When Ag₂CdSiO₄ [I4̄] is calculated with r2SCAN+rVV10, the volume is 13.1 Å³ per atom.
We ran HSE06+D3 on ScInS₃ [Cmc2₁] and found that its volume is 22.3 Å³ per atom.
When In4GeSb2Te [I-42m] is calculated with DFT-PBEsol, the volume is 33.5 Å³ per atom.
When α-MnS is calculated with DFT-r2SCAN, the volume is 17.2 Å³ per atom. As measured, it has a volume of 17.82 Å³/atom (diffraction).